Simulation summary

* 2H-TaSe2 in P63/mmc, Pb substituting for Ta, 25% Pb: vdW-DF3-opt2 density of states within about 0.4 eV of the Fermi level 0.712 states/eV per atom
* trigonal Pt₂Al₃ in P3̄m1, cobalt replacing aluminum (Co_Al) (6-fold site), 1 in 18: PBEsol+SOC density of states within about 0.4 eV of the Fermi level 0.322 states/eV per atom, net spin moment of the cell 2.138 μB, largest spin moment on one atom 1.771 μB, largest orbital moment on one atom, in size 0.177 μB
* VIr6Rh in P4/mmm, neutral H interstitial, 32-atom cell: PBEsol density of states within about 0.4 eV of the Fermi level 0.893 states/eV per atom
* RuPb2 in P4/mmm: optB86b-vdW density of states within about 0.4 eV of the Fermi level 1.013 states/eV per atom
* Rb2RuCl4Br2 in I4/mmm: PBEsol theoretical band gap 0.00 eV
* monoclinic Co₄Pd₂PtMn₂ in C2/m: HISS (remark: doubtful: it includes the strain energy of another functional's geometry) energy of mixing from Co4Pd3Mn2 and Co4Pt3Mn2 in the C2/m structure -1.960 meV/atom
* tetragonal AlGaTeSe₄ in I4̄: MS-B86bl volume 28.5 Å³/atom
* trigonal MgCd₃Zn₂S₆ in P31m: r2SCAN volume 22.9 Å³/atom
* monoclinic K₂VBr₆ in C2/m, (001) surface, 17.8 Å film: HSE06 theoretical band gap 1.84 eV
* orthorhombic MgCu₂SiS₄ in Pmn2₁: HSE06 volume 18.9 Å³/atom [expt.: volume 18.83 Å³/atom (293 K, diffraction)]
* Cd3Zn2Te5 in I-4m2, (100) surface, 6.7 Å film: HISS electron affinity 3.37 eV
* VPt3S8 in P-3m1, Bi substituting for Pt (site 1 of 2), 1 in 9: rVV10 substitution energy 1.41 eV
* rhombohedral LaIr₂PdAl₄ in R3̄m: PBEsol elastic constant C33 153.8 GPa, elastic constant C44 62.86 GPa, Poisson's ratio (Hill average) 0.270, longitudinal speed of sound in a polycrystal 4.835 km/s, transverse speed of sound in a polycrystal 2.713 km/s, elastic Debye temperature 347.6 K
* trigonal Hf₄Bi₂SbP in P3̄m1: r2SCAN density of states within about 0.4 eV of the Fermi level 0.299 states/eV per atom
* orthorhombic CoIr₂Cu₃Al₃ in Fmm2: PET-OMat-S (machine-learned potential) volume 13.0 Å³/atom
* trigonal Sc₃PdCu₈ in P3m1: r2SCAN lattice constant a 4.917 Å, lattice constant c 8.083 Å
* InGa3P4 in Pm-3m: BEEF-vdW (remark: doubtful: the cell and its end members may not have kept one structure) energy of mixing from InP and GaP in the Fm-3m structure 39.45 meV/atom
* La4PtAu2Pb in Cm: PBEsol formation energy -0.78 eV/atom
* monoclinic Co₄P₄TeSe₃ in Pc: PBEsol hole mass (harmonic mean over directions) 0.524 m_e, shear modulus (Hill average) 106.5 GPa, Young's modulus (Hill average) 257.6 GPa, highest zone-centre vibration of the computed cell 451.6 cm⁻¹, energy of mixing from CoPSe and CoPTe in the Pbca structure 20.55 meV/atom, Poisson's ratio (Hill average) 0.209
* monoclinic MgHg₂Zn₂Te₅ in Cm, neutral antisite mercury on the zinc sublattice (Hg_Zn) (site 1 of 2), 30-atom cell: N12-SX theoretical widest gap near the Fermi level 0.930 eV, theoretical gap between filled and empty levels 0.930 eV
* orthorhombic CaPdCd in Pnma, (100) surface, 10.8 Å film: PBEsol surface energy 1.17 J/m2
* tetragonal perovskite SnTiO₃ in P4mm: r2SCAN volume 13.2 Å³/atom
* Zr2TiV6Mn3 in Immm: MACE-MPA-0 (machine-learned potential) bulk modulus 157 GPa
* hexagonal HfMo₂N₃ in P6₃22, (101̄0) surface, 13.0 Å film: rMS-RPBEl (remark: doubtful: the differences between the cells may be largely numerical noise or rounding) work function 3.16 eV